First-principles data

Q: What does PBEsol give for rhombohedral potassium lutetium sulfide in R-3m (at 2 GPa) (remark: without LO-TO splitting)?
A: The maximum zone-center phonon frequency (no LO-TO splitting) is 293 1/cm.
Experiment gives KLuS2 (R-3m) at ambient pressure a highest zone-centre phonon of 287 cm⁻¹ (single crystal, 300 K, Raman).

Task: estimate the r2SCAN result for SiGa in F-43m.
Answer: density of electronic states g(E) within roughly 0.2 eV on either side of the Fermi level 0.563 states/eV per atom, mean Fermi velocity ⟨v<sub>F</sub>⟩ 7.939 10⁵ m/s, elastic tensor component C<sub>11</sub> 64.54 GPa, elastic tensor component C<sub>12</sub> 69.50 GPa and elastic tensor component C<sub>44</sub> 9.02 GPa

Task: estimate the PBEsol result for matlockite (PbFCl) (ε_[001] = -3%, uniaxial).
Answer: average lateral strain 1.111 %

Task: estimate the PBEsol result for trigonal Hf<sub>2</sub>GeO<sub>6</sub> in P-3m1.
Answer: formation energy -2.7 eV per atom

Q: What does PBE+D3(BJ) give for hexagonal bismuth tellurium chloride in P6<sub>3</sub>mc (+2% (0001) biaxial strain)?
A: The lattice parameter a is 4.329 Å, the unit-cell parameter c is 12.15 Å, the ρ is 6.265 g/cm^3, the average nearest-neighbor distance is 3.002 Å, the distance from bismuth to the closest atom in its first coordination shell is 2.985 Å and the longest center-to-vertex distance in the Bi coordination polyhedron is 3.035 Å.
Measurements on unstrained BiTeCl (P63mc) find a = 4.241 Å.

Q: What does PBE give for rhombohedral AuScF<sub>4</sub> in R-3m?
A: The elastic tensor component C<sub>11</sub> is 112.0 GPa, the elastic tensor component C<sub>12</sub> is 85.70 GPa, the elastic tensor component C<sub>13</sub> is 66.79 GPa, the elastic tensor component C<sub>33</sub> is 125.3 GPa and the elastic tensor component C<sub>44</sub> is -20.69 GPa.

Q: What does PBEsol give for tetragonal RbMnSb in P4/nmm (fixed CsMnSb cell)?
A: The magnetic moment per atom is 0.0 μB/atom.

Task: estimate the optB88-vdW result for tetragonal zinc tin diphosphide in P-4m2.
Answer: minimum optical phonon frequency ω<sub>min</sub> at the Γ point (imaginary modes negative) 84.22 1/cm

Task: estimate the PW91 result for zinc-blende aluminium antimonide (+2% (001) biaxial strain).
Answer: orientationally averaged effective hole mass (harmonic average) 0.155 m0
In the lab, unstrained AlSb (F-43m) shows a hole mass of 0.4 m_e.

Q: What does r2SCAN give for cubic perovskite YAlO3 in Pm-3m?
A: The effective mass of electrons is 0.47 m0.

Q: What does PBEsol give for orthorhombic MnFeNiO<sub>4</sub> in Imma (ε_[100] = +1.6%, uniaxial)?
A: The mean atomic volume is 10 Å³ per atom.

Q: What does HSE03 give for monoclinic iron(III) oxychloride in P2/c (ε_[100] = -0.5%, uniaxial)?
A: The magnetic moment per atom is 0.0 μB/atom.

Task: estimate the PBE result for cubic barium metatitanate in Pm-3m (+2.4% (111) biaxial strain).
Answer: lattice parameter a 4.079 Å, ρ 5.711 g/cm^3, average nearest-neighbor distance 2.202 Å, distance from barium to the closest atom in its first coordination shell 2.850 Å, longest center-to-vertex distance in the Ba coordination polyhedron 2.918 Å and relative change in the (111) interplanar spacing -1.156 %
In experiments on unstrained BaTiO3 (cubic perovskite, Pm-3m), a = 4.012 Å (above 200 C). In experiments on unstrained BaTiO3 (cubic, Pm-3m), the density is 6.02 g/cm³.

Q: What does PBEsol give for monoclinic LiAsSe<sub>2</sub> in C2/m (initial symmetry P-1)?
A: The θ<sub>D</sub> from the mean sound velocity is 240.1 K.

Task: estimate the PBEsol result for rhombohedral AgNiAsCl in R3m.
Answer: formation energy -0.1 eV per atom

Task: estimate the PBE+D3(BJ) result for monoclinic CdSnCu<sub>2</sub>S<sub>4</sub> in C2.
Answer: mean atomic volume 18 Å³ per atom

Q: What does PET-OMAD-S (machine-learned potential) give for half-Heusler ScPdSb in F-43m?
A: The incompressibility is 101 GPa.

Task: estimate the r2SCAN result for hexagonal Sc<sub>6</sub>BSnSi in P-6.
Answer: density of electronic states g(E) within roughly 0.2 eV on either side of the Fermi level 1.314 states/eV per atom

Q: What does PBE give for orthorhombic ordered Ga<sub>0.75</sub>Al<sub>0.25</sub>N in Pmc2<sub>1</sub> (ε_[100] = +3%, uniaxial)?
A: The lattice parameter a is 3.291 Å, the lattice constant b is 10.96 Å, the unit-cell parameter c is 5.169 Å, the ρ is 5.205 g/cm^3, the average nearest-neighbor distance is 1.942 Å and the distance from nitrogen to the closest atom in its first coordination shell is 1.901 Å.

Task: estimate the PET-OMAD-S (machine-learned potential) result for monoclinic AlB<sub>5</sub>N<sub>6</sub> in Cm (at 16 GPa).
Answer: mean atomic volume 6 Å³ per atom

Task: estimate the PBEsol result for WMoN2 in P-3m1 (+1.5% uniaxial strain along [1-100]).
Answer: density of electronic states g(E) within roughly 0.2 eV on either side of the Fermi level 0.437 states/eV per atom, mean Fermi velocity ⟨v<sub>F</sub>⟩ 7.332 10⁵ m/s, energy relative to the unstrained structure 3.352 meV atom⁻¹ and uniaxial stress (tension positive) 7.532 GPa

Task: estimate the PBE result for tetragonal ScGaP<sub>2</sub>O<sub>8</sub> in P-4 (+2% (001) biaxial strain).
Answer: effective mass of electrons 0.70 m0

Task: estimate the r2SCAN result for h-YFO in P6<sub>3</sub>/mmc (remark: not the ground state).
Answer: magnetic moment per atom 1.0 μB/atom

Task: estimate the PET-OMAD-S (machine-learned potential) result for monoclinic rubidium tantalate in C2/m (ε_[010] = +1.2%, uniaxial).
Answer: energy relative to the unstrained structure 0.919 meV atom⁻¹ and uniaxial stress (tension positive) 1.511 GPa

Q: What does GLLB-SC give for A-type yttrium sesquioxide?
A: The effective mass of electrons is 0.90 m0.

Task: estimate the PBE result for monoclinic Zr<sub>2</sub>N<sub>2</sub>O in C2/m (remark: doubtful: it includes the strain energy of another functional's geometry).
Answer: formation energy -2.3 eV per atom

Q: What does PBEsol give for monoclinic WSiC<sub>2</sub> in Cm (under biaxial strain of -2.4% in the (001) plane, other dimensions fixed)?
A: The density of electronic states g(E) within roughly 0.4 eV on either side of the Fermi level is 0.321 states/eV per atom, the energy relative to the unstrained structure is 26.39 meV atom⁻¹ and the average in-plane normal stress (+ tensile, − compressive) is -15.13 GPa.

Q: What does rev-vdW-DF2 give for monoclinic manganous iodide in C2/m?
A: The distance from manganese to the closest atom in its first coordination shell is 2.876 Å and the longest center-to-vertex distance in the Mn coordination polyhedron is 2.896 Å.

Q: What does HSEsol give for orthorhombic tin(IV) oxide in Pbca?
A: The calculated electronic band gap is 2.5 eV.
In the lab, SnO2 (rutile, P42/mnm) shows a band gap of 3.7 eV.

Task: estimate the SevenNet-l3i5 (machine-learned potential) result for tetragonal La<sub>3</sub>Si<sub>2</sub> in P4/mbm (-1.6% (001) biaxial strain).
Answer: energy relative to the unstrained structure 4.208 meV atom⁻¹ and average in-plane normal stress (+ tensile, − compressive) -1.520 GPa

Task: estimate the PBEsol result for rhombohedral ordered W<sub>0.5</sub>Mo<sub>0.5</sub>C in R-3m (fixed TaMoC<sub>2</sub> cell).
Answer: average nearest-neighbor distance 2.190 Å and average distance from the W site to its 6 nearest neighbors 2.185 Å

Q: What does revPBE give for rhombohedral ordered NiGe<sub>0.25</sub>Si<sub>0.75</sub> in R3 (remark: doubtful: it includes the strain energy of another functional's geometry)?
A: The formation energy is -0.3 eV per atom.